Simulation summary

Calculations on 2H-AlN (+0.75% shear strain between [0001] and [1-100]) with GW (G0W0 from PBE) yield a theoretical smallest direct gap of 5.784 eV. As measured, unstrained AlN (wurtzite, P63mc) has a band gap of 6.28 eV (300 K). With GGA-PBEsol, we obtain for HfSi2C3 in P63mc a formation energy of -0.08 eV/atom. With optB88-vdW, we obtain for wurtzite SiGe in P63mc an elastic constant C33 of 180.2 GPa, an elastic constant C44 of 44.39 GPa, a Poisson's ratio (Hill average) of 0.197, a Vickers hardness (empirical estimate) of 8.431 GPa, a longitudinal speed of sound in a polycrystal of 6.217 km/s and a transverse speed of sound in a polycrystal of 3.819 km/s. Calculations on a sheet of PtSe2 with r²SCAN yield an ionization potential of 5.95 eV. With PET-OMAD-S (machine-learned potential), we obtain for rhombohedral ZnGePAs in #160 (-1% biaxial strain in the (0001) plane) an energy relative to the unstrained cell of 1.842 meV/atom and a mean in-plane stress, positive in tension of -1.409 GPa. Calculations on monoclinic Ti3SiSe8 in #12 with GGA-PBEsol yield a volume of 20.6 Å³/atom. With HSE, we obtain for orthorhombic CoNiF4 in #65 a magnetic moment of 0.17 μB/atom. With GGA-PBEsol, we obtain for cubic HfV2O7 in #205 (+0.8% biaxial strain in the (111) plane) a lattice constant a of 8.891 Å, a density of 3.709 g/cm³, a mean distance to the nearest neighbour of 1.735 Å, a shortest distance from V to its first shell of neighbours of 1.691 Å, a longest distance from V to its first shell of neighbours of 1.761 Å and a strain normal to the (111) plane of -0.838 %. Experimentally, unstrained HfV2O7 (Pa-3) has a = 8.753 Å (diffraction). Calculations on orthorhombic GeSi2O6 in #21 with revPBE (remark: doubtful) yield a hole mass (harmonic mean over directions) of 3.177 m_e. Calculations on rhombohedral CaLu2Ni2In7 in #166 with GGA-PBE yield a magnetic moment of 0.00 μB/atom. With PET-OMat-S (machine-learned potential), we obtain for tetragonal NiSe in #129 (remark: doubtful: it includes the strain energy of another functional's geometry) a formation energy of -0.23 eV/atom. Experimentally, NiSe (phase not stated) has a formation enthalpy of -74.9 kJ/mol (298 K). Calculations on rock-salt CaO in #225 with GGA-PBEsol yield a hole mass (harmonic mean over directions) of 0.835 m_e. With r²SCAN+rVV10, we obtain for Sn4S5Se3 in Cm (at 2 GPa) a theoretical smallest direct gap of 0.864 eV. Experiment gives SnS1.25Se0.75 (alloy, P-3m1) at ambient pressure an optical gap of 1.71 eV (300 K, piezoreflectance). Calculations on Zr4InAlN2 in P-6m2 (-1% biaxial strain in the (0001) plane) with PET-OMAD-S (machine-learned potential) yield an energy relative to the unstrained cell of 2.726 meV/atom and a mean in-plane stress, positive in tension of -2.680 GPa. With MS2, we obtain for cubic ThC in #225 (on the lattice of ThN) a theoretical band gap of 0.00 eV. When unstrained ThC (Fm-3m) is measured, the band gap is 0 eV (a metal, no gap). With PBEsol+D3(BJ), we obtain for berndtite (SnS2) in #164 (+3% biaxial strain in the (0001) plane) a lowest optical phonon at the zone centre (negative if imaginary) of 198.4 cm⁻¹.